| Formula | Space group | System | Functional | Remark | Result | lab value |
|---|---|---|---|---|---|---|
| AlIn3ScN5 | R3m, #160 | uniaxial strain ε = +1% along [1-100] | HSE06 hybrid DFT | without LO-TO splitting | top optical phonon 753 cm⁻¹ | - |
| SnCu4In | F-43m, #216 | - | DFT (PBEsol) | - | density 9.110 g/cm³; mean distance to the nearest neighbour 2.647 Å; lattice constant a 7.085 Å; mean distance from the In site to its 16 nearest neighbours 2.970 Å | - |
| ilmenite-type lithium tantalate | - | - | PET-OMat-S (machine-learned potential) | - | volume 11.5 Å³ per atom | LiTaO3 (R3c): volume 10.57 Å³/atom (293 K, diffraction) |
| VNb3C2N2 | P4/mmm | - | r2SCAN-L | - | density of states within about 0.2 eV of the Fermi level 0.545 states/eV per atom | - |
| AgMnO2 | C2/m | +2% biaxial strain in the (100) plane | r2SCAN meta-GGA | not the ground state; without LO-TO splitting | top optical phonon 626 cm⁻¹ | - |
| AuYGe | P63mc, #186 | - | DFT (PBEsol) | - | energy of formation -0.91 eV per atom | - |
| wurtz-kesterite copper zinc silicon sulfide | - | uniaxial strain ε = -2% along [100] | HSE06 hybrid DFT | - | theoretical smallest direct gap 3.127 eV; energy relative to the unstrained cell 3.225 meV/atom; uniaxial stress, positive in tension -2.801 GPa | unstrained Cu2ZnSiS4 (wurtz-stannite, Pmn21): smallest direct gap 3.39 eV (single crystal, E perpendicular to c, extrapolated to 0 K, piezoreflectance) |
| barium disilicide | P4332, #212 | uniaxial strain ε = +1.5% along [001] | evGW0@r2SCAN | doubtful | theoretical band gap 0.28 eV | unstrained BaSi2 (orthorhombic): band gap 1.3 eV (polycrystal, resistivity vs temperature) |
| CrB-type YSi | Cmcm | +1.5% biaxial strain in the (100) plane | MACE-MPA-0 (machine-learned potential) | - | energy relative to the unstrained cell 4.691 meV/atom; mean in-plane stress, positive in tension 2.265 GPa | - |
| CdZnHgMgTe4 | Cm, #8 | (010) in-plane biaxial strain of -1% | r2SCAN meta-GGA | - | theoretical band gap 1.01 eV | - |
| MgZnS2 | Cm | - | HSE06 hybrid DFT | - | theoretical band gap 3.87 eV | - |
| NiYB2 | Amm2, #38 | uniaxial strain ε = +2.25% along [100] | r2SCAN meta-GGA | - | density of states within about 0.2 eV of the Fermi level 0.549 states/eV per atom; mean Fermi velocity 2.848 10⁵ m/s; energy relative to the unstrained cell 3.651 meV/atom; uniaxial stress, positive in tension 3.717 GPa | - |
| TlAg2NaCl6 | R3, #146 | - | WC | - | elastic constant C33 33.96 GPa; elastic constant C44 6.80 GPa; Poisson's ratio (Hill average) 0.404; longitudinal speed of sound in a polycrystal 3.031 km/s; transverse speed of sound in a polycrystal 1.217 km/s; elastic Debye temperature 140.7 K | - |
| MoTiN | Pmn21, #31 | - | r2SCAN+SOC | - | density of states within about 0.2 eV of the Fermi level 0.504 states/eV per atom | - |
| HgLaPO | P4/nmm, #129 | - | SCAN+rVV10 | - | energy of formation -1.85 eV per atom | - |
| Cu2BeGeS4 | I-42m, #121 | fixed BeCu2SiS4 cell | HSE06 hybrid DFT | - | theoretical smallest direct gap 1.891 eV | - |
| aluminum thiophosphate | I222, #23 | - | r2SCAN+D3(BJ) | - | volume 24.2 Å³ per atom | AlPS4 (P222): volume 23.99 Å³/atom (diffraction) |
| AlIn2N3 | P-3m1, #164 | under 9 GPa | r2SCAN meta-GGA | - | volume 10.8 Å³ per atom | - |
| CsKIn2O2 | Cm | +2.4% shear strain between [001] and [010] | HISS | - | theoretical band gap 1.41 eV | - |
| Ga4P3As | P3m1, #156 | - | PET-OMAD-S (machine-learned potential) | - | mean lattice thermal conductivity at 300 K 36.68 W/(m K); lattice thermal conductivity across the c axis at 300 K 40.51 W/(m K); lattice thermal conductivity along the c axis at 300 K 29.03 W/(m K); mean lattice thermal conductivity at 300 K with a single isotope of each element 37.95 W/(m K) | - |
| AuAgNi2 | P2/m, #10 | - | HSE06 hybrid DFT | doubtful: the cell isn't fully relaxed; without LO-TO splitting | top optical phonon 215 cm⁻¹ | - |
| K2Fr2Br3Cl | Pm, #6 | - | DFT (PBEsol) | doubtful | hole mass (harmonic mean over directions) 1.532 m_e | - |
| ZnCdS2 | R3m, #160 | uniaxial ε_[0001] = -2.4%, ε_⊥ = 0 | r2SCAN meta-GGA | - | mean distance to the nearest neighbour 2.364 Å; shortest distance from Zn to its first shell of neighbours 2.296 Å; longest distance from Zn to its first shell of neighbours 2.382 Å | - |
| GaYO3 | Pcca, #54 | - | r2SCAN meta-GGA | - | mean electronic relative permittivity 3.846; long-wavelength refractive index (mean over directions) 1.961 | - |